DFT results

HSE06 run on Mg₃P₂O₈ in Cmce, #64 finished: calculated smallest valence-to-conduction band gap at the same k-point = 7.501 eV
HSE06 run on IrRu6 in R-3m finished: ΔH_f = 0.10 eV atom⁻¹
r2SCAN+rVV10 run on WTe₂ (tungsten telluride) in P6̄m2, #187 finished: a = 3.549 Å, c-axis lattice parameter = 28.97 Å, density = 9.229 g/cc, avg. NN distance r_NN = 2.726 Å, min. W–1NN distance = 2.726 Å, distance from tungsten to the furthest atom in its first coordination sphere = 2.728 Å [measured: WTe2 (orthorhombic, Pmn21): density = 9.49 g/cm³]
PBEsol run on H₈Co₃P₂O₁₂ in P2₁/c, #14 (remark: without LO-TO splitting) finished: maximum zone-center phonon frequency (no LO-TO splitting) = 3158 cm-1
PET-MAD-S 1.6 (machine-learned potential) run on Li₂CaAg₂As₂ in R3̄m, #166 finished: Voigt–Reuss–Hill shear modulus = 28.13 GPa, Hill-averaged Young's modulus = 71.10 GPa, elastic tensor component C11 = 118.0 GPa, elastic tensor component C12 = 51.47 GPa, elastic tensor component C13 = 11.74 GPa, elastic tensor component C33 = 83.97 GPa
LDA run on Mg₃VRh₄ in R3̄m, #166 finished: near-Fermi-level density of states (DOS, window half-width ≈ 0.2 eV) = 0.436 states/eV per atom
HSE06 run on UGeSe in I4/mmm, #139 finished: average volume per atom = 22.2 Å3/atom [measured: volume = 21.87 Å³/atom (diffraction)]
r2SCAN+SOC run on Ta₃B₂ in P4/mbm, #127 finished: near-Fermi-level density of states (DOS, window half-width ≈ 0.2 eV) = 0.256 states/eV per atom
HSE06 run on Cu₂ScAlSe₄ in I4̄2m, #121 finished: calculated band-gap energy = 2.32 eV
PET-MAD-S 1.6 (machine-learned potential) run on NbRu₄Al₃ in Cmmm, #65 (remark: without LO-TO splitting) finished: maximum zone-center phonon frequency (no LO-TO splitting) = 367 cm-1
r2SCAN run on MnFeCo₃Ni₃ in Cccm, #66, under biaxial strain of +2% in the (001) plane, other dimensions fixed finished: magnetic moment per atom = 1.75 μB per atom
mBEEF run on PdPtNiGa in P4/nmm, #129 finished: calculated band-gap energy = 0.00 eV
r2SCAN+D3(BJ) run on C₁₂H₁₂N₂Se₂ in P1̄, #2, at 3 gigapascals finished: average volume per atom = 9.1 Å3/atom
r2SCAN run on Ba₂ScBiPb₂O₉ in Cmmm, #65 finished: average volume per atom = 15.0 Å3/atom
r2SCAN run on K2NiF4-type La₂NiO₄, +4.5% uniaxial deformation along [001], cell otherwise fixed (remark: not the ground state) finished: avg. NN distance r_NN = 2.189 Å, min. Ni–1NN distance = 1.942 Å, distance from nickel to the furthest atom in its first coordination sphere = 1.942 Å
PBEsol run on LuBiO₃ in R3c, #161 finished: m_e* = 0.89 mₑ